* CaLaPdZn<sub>2</sub> (Imm2, #44): r2SCAN+SOC density of states within about 0.2 eV of the Fermi energy 0.646 states/eV per atom
* FeRhCoSi (F-43m): r2SCAN+rVV10 density of states within about 0.2 eV of the Fermi energy 0.637 states/eV per atom, ⟨v<sub>F</sub>⟩ 3.602 10⁵ m/s, spin polarization ratio near the Fermi energy -51.54 %, largest atomic spin magnetic moment 3.254 μB
* VPtS<sub>3</sub>Se (P3m1, #156): rVV10 density of states within about 0.2 eV of the Fermi energy 0.328 states/eV per atom, spin polarization ratio near the Fermi energy 81.02 %, G<sub>Hill</sub> 24.68 GPa, Young's modulus (Voigt–Reuss–Hill average) 62.59 GPa, elastic tensor component C<sub>11</sub> 134.4 GPa, elastic tensor component C<sub>12</sub> 48.56 GPa
* delafossite PdCoO<sub>2</sub>, +1.5% strain along [0001], no Poisson relaxation: DFT-PBEsol density of states within about 0.2 eV of the Fermi energy 0.187 states/eV per atom, ⟨v<sub>F</sub>⟩ 4.653 10⁵ m/s, direction-averaged Drude plasma frequency 3.430 eV, bare in-plane plasma frequency ω<sub>p</sub>,ab 4.189 eV, (ρλ)_avg over directions 22.70 10⁻¹⁶ Ω m², resistivity–mean free path product in the basal plane 15.25 10⁻¹⁶ Ω m² [observed: PdCoO2 (R-3m): plasma energy = 0.285 eV (along c, at room temperature, from a fit to reflectance spectra, on a single crystal); unstrained PdCoO2 (R-3m): plasma energy = 4.09 eV (single crystal, in the basal plane, Drude fit to the optical conductivity)]
* PtIrSi (P4/nmm, #129): r2SCAN+rVV10 density of states within about 0.2 eV of the Fermi energy 0.446 states/eV per atom
* AlB2-type ScB2 (P6/mmm), +0.8% biaxial strain in the (0001) plane: hybrid DFT (HSE06) density of states within about 0.2 eV of the Fermi energy 0.218 states/eV per atom, ⟨v<sub>F</sub>⟩ 7.426 10⁵ m/s, E(ε) − E(0) 2.222 meV/atom, mean in-plane stress (negative in compression) 4.401 GPa
* Zr3Nb3SiAs2 (P-62m): DFT-PBEsol density of states within about 0.2 eV of the Fermi energy 1.189 states/eV per atom
* ordered Sn<sub>0.4</sub>Ge<sub>0.2</sub>Si<sub>0.4</sub> (R-3m, #166): DFT (r2SCAN) density of states within about 0.2 eV of the Fermi energy 0.090 states/eV per atom